Calculated properties

marcasite-type OsP2 | optB86b-vdW | a 5.120 angstrom | unit-cell edge length b 5.924 angstrom | unit-cell edge length c 2.938 angstrom; vs experimental value: a = 5.084, b = 5.874, c = 2.904 Å (single crystal, 120 K, single-crystal X-ray diffraction, on the paper's own axes)
M'-YTaO4 (P2/c, monoclinic) | r2SCAN+D4 | E_form -3.61 eV per atom; vs experimental value: formation enthalpy -2067 kJ/mol (M' monoclinic, powder, 298 K, oxide melt solution calorimetry with literature oxide enthalpies)
B1 LaSb | optB86b-vdW | a 6.497 angstrom; vs experimental value: a = 6.49 Å (diffraction)
pyrite-type RuO2 | DFT-LDA | a 4.779 angstrom; vs experimental value: a = 4.859 Å (time-of-flight neutron powder diffraction)
delta-Er2S3, at the r²SCAN equilibrium geometry | PBE0 (remark: 4f levels left out) | calculated minimum direct band gap 3.00 eV; vs experimental value: band gap 2.58 eV (monoclinic, single crystal)
rock-salt ScN | r2SCAN+D3 | E_form -2.26 eV per atom; vs experimental value: formation enthalpy -75 kcal/mol (298 K)
karelianite (V2O3) | BEEF-vdW | longitudinal velocity of sound 8.04 km s⁻¹ | transverse sound speed c_T 4.33 km s⁻¹ | Debye temp. 662 K; vs experimental value: longitudinal speed of sound 7.517 km/s (α-Al2O3 type (trigonal), single crystal, 273 K, Hill average, ultrasonic pulse), transverse speed of sound 4.058 km/s (α-Al2O3 type (trigonal), single crystal, 273 K, Hill average, ultrasonic pulse), Debye temperature 625.2 K (α-Al2O3 type (trigonal), single crystal, 298 K, from elastic constants, from Hill average moduli, ultrasonic pulse)
orthorhombic YTiO3 | HSE06+D3 | highest Γ-point phonon frequency including LO-TO splitting 711 cm⁻¹
defect chalcopyrite HgIn2Te4 | DFT (PBE) | a 6.408 angstrom | unit-cell edge length c 12.691 angstrom; vs experimental value: a = 6.186, c = 12.37 Å (defect chalcopyrite, 298 K, structure assignment marked uncertain)
rock-salt SrO | PET-OMATPES (a learned potential that was trained on r2SCAN), at its own relaxed structure and not DFT's | E_form -2.97 eV per atom; vs experimental value: formation enthalpy -592 kJ/mol (298 K, Kubaschewski thermochemical tables)
xenotime TmPO4 | revPBE | E_form -2.86 eV per atom; vs experimental value: formation enthalpy -1965 kJ/mol (powder, 298.15 K, oxide-melt solution calorimetry)
Bi7O5F11 (C2, monoclinic) | DFT (PBEsol) | a 13.430 angstrom | unit-cell edge length b 5.557 angstrom | unit-cell edge length c 9.162 angstrom | β 95.73 degrees; vs experimental value: a = 13.524, b = 5.529, c = 9.189 Å (293 K, powder X-ray diffraction, on the paper's own axes)
θ-Fe4Al13 (C2/m, monoclinic) | B3LYP | volume 14.7 Å³ per atom
Mg2Cu (Fddd, orthorhombic) | revPBE+D3 | E_form -0.07 eV per atom; vs experimental value: formation enthalpy -28.8 kJ/mol (298 K)
rock-salt FeO | DFT (PBEsol) | spin magnetic moment of Fe 3.22 μ_B; vs experimental value: ordered moment 4.03 μB (for Fe, for the composition Fe₀.₉₉O, at 8 K, by neutron diffraction, on a powder)
YInO3 (P63cm, hexagonal) | RPBE | E_form -2.40 eV per atom
Zn2GeO4 (R-3), on the r2SCAN structure | an optimally tuned hybrid with spin-orbit coupling | calculated band gap E_g 5.29 eV; vs experimental value: band gap 4.4 eV (powder, diffuse reflectance)
KCu3S2 (C2/m), on the r2SCAN structure | DD-RSH-CAM with spin-orbit coupling | calculated minimum direct band gap 2.13 eV; vs experimental value: band gap 1.46 eV (powder, UV-vis absorption)
wurtzite-stannite Cu2CdSiS4 | PBE0 | volume 19.4 Å³ per atom; vs experimental value: volume 19.24 Å³/atom (diffraction)
monazite LaPO4 | B3LYP | a 6.574 angstrom | unit-cell edge length b 7.162 angstrom | unit-cell edge length c 8.344 angstrom | β 125.98 degrees; vs experimental value: a = 6.839, b = 7.075, c = 6.508 Å (monazite, P21/n setting, powder XRD, on the paper's own axes)
Ca2N (R-3m, rhombohedral) | B3LYP | E_form -0.86 eV per atom
Sc2Co (I4/mcm, tetragonal) | HSE06 hybrid DFT | a 6.385 angstrom | unit-cell edge length c 5.959 angstrom; vs experimental value: a = 6.377, c = 5.618 Å (diffraction)
ZrI3 (Pmmn, orthorhombic) | MACE-MPA-0 (a learned potential that was trained on PBE), at its own relaxed structure and not DFT's (remark: in space group P6_3/mcm) | E_form -0.97 eV per atom; vs experimental value: ZrI3 (phase not stated): formation enthalpy -397.48 kJ/mol (298 K)
KNbO3 (Pm-3m, cubic) | r2SCANh | calculated band gap E_g 2.72 eV
cubic BAs (F-43m, cubic) | BLYP (remark: without LO-TO splitting) | highest-frequency Γ mode without LO–TO splitting 653 cm⁻¹; vs experimental value: highest zone-centre phonon 698 cm⁻¹ (zinc blende, single crystal, 294 K, Raman spectroscopy)
Ni (Fm-3m) | revPBE+D3 | spin magnetic moment of Ni 0.68 μ_B; vs experimental value: ordered moment 0.6 μB (for Ni, reduced to saturation at 0 K)
CsHoZnTe3 (Cmcm, orthorhombic) | DFT (PBE) | volume 37.4 Å³ per atom; vs experimental value: volume 35.31 Å³/atom (153 K, diffraction)
C15 YIr2 (Fd-3m) | revPBE | E_form -0.80 eV per atom; vs experimental value: formation enthalpy -178.2 kJ/mol (powder, direct synthesis calorimetry at 1473 K)
KGaSnSe4 (I222) | BLYP | volume 37.6 Å³ per atom
CaMgSi (Pnma, orthorhombic) | HSE06+D3 | calculated band gap E_g 0.20 eV; vs experimental value: band gap 0.26 eV (photoemission)
RhSi (P21/c) | revTPSS | E_form -0.91 eV per atom; vs experimental value: RhSi (P213): formation enthalpy -0.63312 eV/atom
monoclinic WO2 (P21/c) | PBE+D3 | spin magnetic moment of W 0.00 μ_B